First-principles data

formula & space group & system & theory & remark & result & experimental value \\
\hline
Cu2ZnGeS3Te & Cm & +4.5% shear strain between [001] and [010] & HSE06 & - & calculated VBM–CBM gap 1.20 eV & - \\
monoclinic In$_{3}$GaAlN$_{5}$ & #8 & - & LDA & - & calculated VBM–CBM gap 0.52 eV & - \\
cubic aluminum vanadate & #216 & (001) plane strained biaxially by +1% & MS2 & - & calculated VBM–CBM gap 3.59 eV & - \\
Al2MoNi & Cmmm & - & HISS & - & cell volume per atom 13.2 A^3/atom & - \\
orthorhombic GaAlBAs$_{3}$ & #44 & - & LDA & doubtful: it includes the strain energy of another functional's geometry & E$_{form}$ -0.09 eV/atom & - \\
tetragonal CoAuSn$_{4}$ & #123 & - & PET-OMat-S (machine-learned potential) & - & min. optical phonon freq. at Γ (imag. as negative) 41.51 cm^-1 & - \\
trigonal Li$_{2}$BaSrSb$_{2}$ & #164 & - & PBEsol & doubtful & ⟨ε$_{∞}$⟩ 10.56; directionally averaged long-wavelength refractive index 3.249 & - \\
trigonal W$_{2}$SnMoS$_{8}$ & #156 & - & HSE06 & - & calculated smallest direct gap 1.529 eV & - \\
tetragonal CdMgTe$_{2}$ & #123 & - & PBEsol & without LO-TO splitting & highest-frequency Γ mode without LO–TO splitting 157 cm^-1 & - \\
monoclinic Cs$_{2}$KLa$_{3}$Te$_{6}$ & #12 & - & PBEsol & - & E$_{form}$ -1.45 eV/atom & - \\
orthorhombic Cu$_{2}$SnS$_{2}$Se & #36 & - & r2SCAN & - & cell volume per atom 21.0 A^3/atom & - \\
monoclinic Mg$_{2}$CdZnTe$_{4}$ & #8 & [010] axis strained uniaxially by +1.5% & r2SCAN & without LO-TO splitting & highest-frequency Γ mode without LO–TO splitting 263 cm^-1 & - \\
tetragonal Rh$_{3}$NiAl$_{4}$ & #123 & - & r2SCAN & - & electron-phonon resistivity at 300 K 8.1 uOhm cm & - \\
orthorhombic V$_{2}$Al$_{3}$Zn$_{3}$ & #21 & - & HSE06 & doubtful: the cell and its end members may not have kept one structure & mixing enthalpy with respect to I4/mmm VAl$_{3}$ and I4/mmm VZn$_{3}$ 22.63 meV atom⁻¹ & - \\
Hf3NbAl2C2 & P3m1 & - & PBEsol & - & bulk elastic modulus 154 GPa & - \\
orthorhombic sodium alanate & #63 & - & r²SCAN+D3(BJ)-ATM & - & highest Gamma-point phonon wavenumber of the calculated cell 1888 cm^-1 & - \\
cubic HfOsCoGa & #216 & using the HfFeCoGa cell parameters & HSE06 & - & calculated VBM–CBM gap 0.00 eV & - \\
hexagonal yttrium disilicide & - & [0001] axis strained uniaxially by -0.8% & PBEsol & - & cell volume per atom 18.5 A^3/atom & unstrained YSi2 (P6/mmm): volume = 17.71 Å³/atom (diffraction) \\
tetragonal CsK$_{2}$TeH & #123 & - & AFQMC & - & cohesive energy per atom 2.248 eV/atom & - \\
rhombohedral In$_{3}$Al$_{4}$P$_{6}$As & #160 & - & r2SCAN & - & cell volume per atom 23.0 A^3/atom & - \\
cubic Rb$_{2}$LiInF$_{6}$ & #225 & - & r2SCAN & - & min. optical phonon freq. at Γ (imag. as negative) 98.68 cm^-1 & - \\
tetragonal Mg$_{2}$ScAg & #123 & - & r²SCAN-L & doubtful: the cell and its end members may not have kept one structure & mixing enthalpy with respect to Pm$\bar{3}$m MgSc and Pm$\bar{3}$m MgAg 34.55 meV atom⁻¹ & - \\
Cd2Sn3O8 & C2/m & - & r2SCAN & - & cell volume per atom 13.6 A^3/atom & - \\
Ti2CuPtGa2 & P-6m2 & - & SevenNet-l3i5 (machine-learned potential) & - & second-order elastic constant C$_{44}$ 28.99 GPa; polycrystalline Poisson's ratio ν (Hill average) 0.404; v$_{L}$ (polycrystal) 4.466 km/s; aggregate shear-wave velocity V$_{S}$ 1.793 km/s; elastic Debye temperature θ$_{D}$ 243.9 K & - \\
tetragonal AgPd$_{2}$Sn & #123 & - & r2SCAN & - & calculated VBM–CBM gap 0.00 eV & - \\
orthorhombic BaZnSn & #63 & - & SOGGA & - & DOS within ~0.4 eV of E$_{F}$ 0.414 states/eV per atom & - \\
trigonal Li$_{2}$SrPbBi$_{2}$ & #164 & - & PBEsol & - & second-order elastic constant C$_{44}$ 29.97 GPa; polycrystalline Poisson's ratio ν (Hill average) 0.219; v$_{L}$ (polycrystal) 3.000 km/s; aggregate shear-wave velocity V$_{S}$ 1.800 km/s; elastic Debye temperature θ$_{D}$ 197.5 K & - \\
rhombohedral Sr$_{2}$AgP & #166 & - & PET-OMat-S (machine-learned potential) & - & second-order elastic constant C$_{44}$ 17.05 GPa; polycrystalline Poisson's ratio ν (Hill average) 0.252; v$_{L}$ (polycrystal) 3.499 km/s; aggregate shear-wave velocity V$_{S}$ 2.015 km/s; elastic Debye temperature θ$_{D}$ 206.6 K & - \\
orthorhombic CdHg$_{3}$ZnSe$_{5}$ & #44 & - & PBEsol & - & cell volume per atom 27.3 A^3/atom & - \\
orthorhombic Al$_{2}$NP & #31 & - & MS2 & - & effective mass of electrons 0.28 m₀ & - \\
monoclinic MgCd$_{2}$SeTe$_{2}$ & #8 & - & PET-MAD-S 1.6 (machine-learned potential) & without LO-TO splitting & highest-frequency Γ mode without LO–TO splitting 275 cm^-1 & - \\
monoclinic V$_{5}$Mo & #12 & - & r²SCAN+rVV10 & - & cell volume per atom 13.5 A^3/atom & - \\